Simulation summary

α-WCl$_{6}$ by revTPSS (remark: it relaxed far from the starting structure) -> lattice parameter a 7.391 Å, unit-cell edge length c 19.589 Å [measured: a = 6.088, c = 16.68 Å (α)]
cervantite (SbO$_{2}$) by r2SCANh -> lattice parameter a 5.436 Å, unit-cell edge length b 4.823 Å, unit-cell edge length c 11.815 Å [measured: a = 5.436, b = 4.81, c = 11.76 Å (diffraction, on the paper's own axes)]